crystal	symmetry	method	volume [Å³/atom]	measured
Ni4Fe	Immm	PET-OMat-S (machine-learned potential)	10.9	-
ordered Hf0.5Zr0.5O2	P2_1	PBE	11.5	-
Ti2SrB2O7	R32	SevenNet-0 (machine-learned potential)	16.2	-
Si	Ia-3	GFN1-xTB (tight binding)	20.2	volume 18.26 Å³/atom (diffraction)
ordered In0.5Ga0.5S	P6_3mc	r2SCAN+D4	24.1	-
cubic perovskite AlYO3	-	PBEsol	10.0	AlYO3 (P63/mmc): volume 12.34 Å³/atom (diffraction)
TaN	P-62m	PBE	11.5	volume 11.34 Å³/atom (diffraction)
Na4Sb4Se7S	R3m	PET-OMat-S (machine-learned potential)	26.1	-
SnZr2GeO8	I-42m	PBEsol	10.8	-
ordered Ge0.5Si0.5O2	P-42_1m	PBEsol	8.7	-
Re2S3Se	P3m1	PBE+D3(BJ)	17.3	-
PdTa2S6	C2/m	PBE+D3(BJ)	18.7	volume 19.25 Å³/atom (diffraction)